- NiCuIn (Imma): r2SCAN meta-GGA density of electronic states g(E) within roughly 0.2 eV on either side of the Fermi level 0.400 states/eV per atom, polarization-averaged intraband plasma energy 4.167 eV, direction-averaged ρλ 15.84 10⁻¹⁶ Ω m²
- tetragonal CaFe₂PSi (I4mm, No. 107): MACE-MPA-0 (machine-learned potential) bulk modulus 112 GPa
- TaW2Mo (Immm): r2SCAN+D3(BJ)-ATM+SOC computed band-gap energy 0.00 eV
- CrSi2-type Ge₂Ta: DFT-LDA mean atomic volume 15.5 A^3/atom [lab value: volume 15.79 Å³/atom (diffraction)]
- inverse perovskite InNSc₃, -3.6% [110] uniaxial strain, lateral dimensions fixed: PET-OMat-S (machine-learned potential) lowest optical phonon frequency at Γ (imaginary shown as negative) 147.4 cm-1
- monoclinic AsO₂S₄Sb₃ (Cm, No. 8): r2SCAN+D3(BJ) (remark: doubtful) direction-averaged optical dielectric constant 10.55, n_∞ (orientational average) 3.248
- monoclinic F₆In₂Zr (C2/m, No. 12), -2% strain applied along the [100] axis: AM05 computed E_g^dir 3.193 eV
- tetragonal HfRu₂Sn₂Zr (P4̄m2, No. 115): r2SCAN meta-GGA lowest optical phonon frequency at Γ (imaginary shown as negative) 31.37 cm-1